DFT results

Compound; Symmetry; Case; expt.; Functional; Remark; Computed E_gap [eV]
tetragonal BiOI; -; 2D form, 3 layers; bulk BiOI (P4/nmm): band gap = 1.7 eV (powder, diffuse-reflectance absorption edge); r2SCAN+D3(BJ); -; 1.90
Li2TaNbS6; R3; -; -; GW (G0W0 from PBEsol); -; 1.46
Cs2PtH3F3; Fmm2; (110) surface, 6.2 Å film; -; HSE06 hybrid DFT; -; 4.08
CoNiAl2; P21; (001) surface, 13.7 Å film; -; DFT (PBE); -; 0.00
CuPt-ordered In2PAs; R3m; (11-20) surface, 8.4 Å film; -; r2SCAN meta-GGA; -; 1.38
Y3Lu2AlO9; P31m; -; -; LDA (VWN); -; 4.26
Cu; Fm-3m; (001) surface, 7.1 Å film; bulk Cu (Fm-3m): band gap = 0 eV (a metal, no gap); PBE+D3(BJ); -; 0.00
WSSe; P-3m1; 2D form, 3 layers; WSSe (P3m1): optical gap = 1.89 eV (film, 1 layer, 4 K, reflectance contrast and photoluminescence); r2SCAN+D3(BJ); -; 1.15
Na2Ag2STe; P4mm; -; -; r2SCAN meta-GGA; -; 0.66
HfZrO4; Pmmn; -; -; r2SCAN meta-GGA; -; 4.77
In3Sr; P63/mmc; (0001) surface, 5.0 Å film; -; WC; -; 0.00
Zn3SSeTe; Cm; (010) surface, 8.2 Å film; -; PBE+D3(BJ); -; 1.97
Cr2Si2Te5S; -; 2D form; -; HSE06 hybrid DFT; -; 1.11
CaCdF4; R-3m; -; -; DFT (PBEsol); -; 4.33
CoPt2Ni; Pmmm; (110) surface, 8.7 Å film; -; r2SCAN meta-GGA; -; 0.00
brucite MgH2O2; -; 2D form, 2 layers; -; PBE+D3; -; 4.14
clausthalite (PbSe); -; -; band gap = 0.27 eV (cubic, 300 K); HSE06@PBE; -; 0.75
Mo2SbS2; P21/m; -; -; DFT (PBE); -; 0.00
CdMgCl4; C2/m; -; -; PBEsol+D3(BJ); -; 3.93
ReRu; R-3m; (11-20) surface, 9.5 Å film; -; PBEsol+SOC; -; 0.00
MnP-type PdSi; Pnma; -; band gap = 0 eV (B31, a metal, no gap); AM05; -; 0.00
PtIn2; -; (111)-oriented slab, about 15 Å thick, with Al for the outermost In; -; DFT (PBE); -; 0.00
Al3GaTe4; -; 2D form; -; r2SCAN meta-GGA; -; 1.64
CdHg4ZnSe6; Cm; -; -; PBE+D3(BJ); -; 0.00
MgCd2ZnO4; P3m1; -; -; DFT (PBEsol); doubtful: the gap is so narrow that the bands may be crossed or inverted; 0.08
CsCl; Pm-3m; -; band gap = 8.1 eV; DFT-LDA; -; 4.97
CsKTe3; Cmc21; (110) surface, 20.8 Å film; -; HSE06@PBE; -; 1.08
TaMn2; P63/mmc; -; -; DFT (PBEsol); -; 0.00
LaSbTe; P4/nmm; (001) surface, 9.4 Å film; -; optB88-vdW; -; 0.00
1T-HfSe2; -; 2D form, 4 layers; bulk HfSe2 (P-3m1): band gap = 1.1 eV; HSE06 hybrid DFT; -; 1.02
Ga2SbAs; P4mm; 2D form, 2 layers; bulk GaAs0.5Sb0.5 (alloy, F-43m): band gap = 0.81 eV; PBE+D3(BJ); -; 0.00
CrF2; P21/c; (001) surface, 7.1 Å film; -; DFT (PBEsol); -; 0.00